| Formula | Symmetry | Theory | Remark | Result | expt. |
|---|---|---|---|---|---|
| NdCr3(BO3)4 | R32 | r2SCAN+U | 4f moments left out | magnetic moment 0.45 μB per atom | - |
| Mg1 Se3 Zn2 | Cc | r2SCAN meta-GGA | - | lattice thermal conductivity along a at 300 K by the Boltzmann equation in r2SCAN 12.02 W/(m K); lattice thermal conductivity along b at 300 K by the Boltzmann equation in r2SCAN 10.68 W/(m K); lattice thermal conductivity along c at 300 K by the Boltzmann equation in r2SCAN 11.95 W/(m K); free path beyond which half of the heat is carried at 300 K by the Boltzmann equation in r2SCAN 157.1 nm; mean lattice thermal conductivity with one isotope of each element at 300 K by the Boltzmann equation in r2SCAN 11.89 W/(m K); share of the heat-carrying phonons' scattering that is by four-phonon collisions at 300 K by the Boltzmann equation in r2SCAN 13.8 % | Mg1 Se3 Zn2 (alloy, P63mc): thermal conductivity 2.287 W/(m K) (295 K, photopyroelectric calorimetry) |
| alpha-quartz-type FePO4 | P3121 | r2SCAN meta-GGA | - | formation energy -2.10 eV per atom | formation enthalpy -1267 kJ/mol (α, 298 K) |
| Bi1 N1 Pr2(001) | P4/nmm | r2SCAN meta-GGA | - | work function 3.74 eV | - |